Calculated properties

## Al3BiLa2O9 (Cmmm)
SevenNet-0 (machine-learned potential) results
lowest optical phonon at the zone centre (negative if imaginary): -143.0 cm⁻¹

## MnP-type CrP (Pnma)
MACE-MPA-0 (machine-learned potential) results
volume: 12.2 Å³ per atom
experiment: volume = 12.47 Å³/atom (diffraction)